Simulation summary

NaAgBr2 in P4/mmm | r²SCAN | electron effective mass 0.24 electron masses
antifluorite disodium sulfide in Fm-3m, under biaxial strain of +1.6% in the (001) plane | DFT-LDA | calculated band gap 2.12 eV
AsNbO4 in Pna21, [001] axis strained uniaxially by +1.6% | GLLB-SC (remark: doubtful) | hole mass (harmonic mean over directions) 4.496 m_e
lithium aluminum disulfide (LiAlS2) in R3m, using the LiAlSe2 cell parameters | GGA-PBEsol | mean distance to the nearest neighbour 2.285 Å | mean distance from the S site to its 4 nearest neighbours 2.457 Å
CdIn2GeO6 in P-6m2 | WC | density of states within about 0.2 eV of the Fermi level 0.082 states/eV per atom
orthorhombic lanthanum dititanate in Cmc21, under biaxial strain of -1.5% in the (010) plane | GGA-PBEsol (remark: without LO-TO splitting) | highest zone-center phonon 807 cm⁻¹
HgSnN2 in P-6m2 | PBE+D3(BJ) (remark: doubtful) | density of states at the Fermi level 0.335 states/eV per atom
Ga2ScAlO6 in R3, ordering with R3 symmetry, 12% of pairs unlike | DFT-LDA (remark: doubtful: it includes the strain energy of another functional's geometry) | formation energy -2.89 eV per atom
W2S3Se in P-6m2 | PBE+D3(BJ) | formation energy -0.84 eV per atom
VSn2S6, sheet | GGA-PBEsol | work function 6.00 eV
HfVS4, freestanding sheet, biaxial strain ε_∥ = +1% | GGA-PBEsol | density of states within about 0.2 eV of the Fermi level 0.487 states/eV per atom | spin polarisation near the Fermi level 89.74 % | largest spin moment on one atom 0.979 μB | energy relative to the unstrained cell 1.550 meV/atom | mean in-plane stress, positive in tension 0.866 N/m
In2AlN3 in Cmc21 | GLLB-SC | hole mass (harmonic mean over directions) 0.432 m_e
L12 ZrIr3 in Pm-3m, +1% biaxial strain in the (001) plane | DFT-LDA | calculated band gap 0.00 eV
delta′-dititanium nitride in I41/amd, +3% biaxial strain parallel to (001), zero out-of-plane strain | GGA-PBEsol | mean distance to the nearest neighbour 2.025 Å | shortest distance from N to its first shell of neighbours 2.025 Å | longest distance from N to its first shell of neighbours 2.121 Å
TaRuCoTi in P4mm | GGA-PBE | calculated band gap 0.00 eV
KLaSn2O6 in Cmmm, using the KLaTi2O6 cell parameters | MACE-MPA-0 (machine-learned potential) | bulk modulus 270 GPa
MgCu2-type ZrZn2 | PET-OMat-S (machine-learned potential) | volume 17.0 Å³ per atom; vs experiment: volume 16.86 Å³/atom (diffraction)
ScIn2GaO6 in R3 | r²SCAN (remark: doubtful: it includes the strain energy of another functional's geometry) | formation energy -2.35 eV per atom
lithium thioantimonate (Li3SbS4) in P-43m | PBEsol0 | calculated smallest direct gap 4.732 eV
half-Heusler DyPtBi, under biaxial strain of -0.5% in the (001) plane | r²SCAN (remark: doubtful: the cells may be in different spin or electronic states, so their differences needn't come from the stated change) | magnetic moment 1.60 μB per atom
La4YLuO9 in Cm, under biaxial strain of +1% in the (100) plane | MACE-MPA-0 (machine-learned potential) | volume 15.8 Å³ per atom
cubic SrVO3 in Pm-3m, at 12 GPa | GGA-PBE | density of states within about 0.2 eV of the Fermi level 0.309 states/eV per atom | spin polarisation near the Fermi level 14.15 % | shear modulus (Hill average) 131.9 GPa | Young's modulus (Hill average) 332.9 GPa | elastic constant C11 417.9 GPa | elastic constant C12 140.9 GPa; vs experiment: SrVO3 (Pm-3m) at ambient pressure: shear modulus 90 GPa, Young's modulus 224 GPa
La2SSe2 in P-6m2, under biaxial strain of +1.2% in the (10-10) plane | GGA-PBE | calculated band gap 1.30 eV
ZrNbC2 in P4/mmm | GGA-PBEsol | volume 11.8 Å³ per atom
Co7Ni in Pmm2 | LAK | magnetic moment 1.66 μB per atom
Fe2PO5 in Imma | PBEsol+U | magnetic moment 0.00 μB per atom
BiRuAl2O6 in R3 | SevenNet-l3i5 (machine-learned potential) (remark: without LO-TO splitting) | highest zone-center phonon 645 cm⁻¹
YSc2N3 in C2/m, [010] axis strained uniaxially by -1.5% | PET-OMat-S (machine-learned potential) | volume 12.5 Å³ per atom
CoRu2 in Fm-3m | GGA-PBEsol | volume 14.1 Å³ per atom
Ca4PBiO in I4mm, under biaxial strain of +0.5% in the (100) plane | PET-MAD-S 1.6 (machine-learned potential) | volume 24.5 Å³ per atom
Ti2NF2Br in Pmmm | r²SCAN+rVV10 | density of states within about 0.2 eV of the Fermi level 0.351 states/eV per atom
Cd5SeTe4 in C2/m | DFT-LDA | density of states within about 0.2 eV of the Fermi level 0.339 states/eV per atom